Computed values

crystal & system & theory & remark & highest phonon wavenumber at q = 0 (without LO–TO splitting) [cm-1] & experiment \\
\hline
Te-I & -2.25% biaxial strain in the (0001) plane & PET-OMat-S+D3(BJ) (machine-learned potential) & without LO-TO splitting & 134 & unstrained Te (P3221): highest zone-centre phonon = 141 cm⁻¹ (Raman at room temperature) \\
MoS$_2$ & 2D sheet & DFT-LDA & without LO-TO splitting & 477 & - \\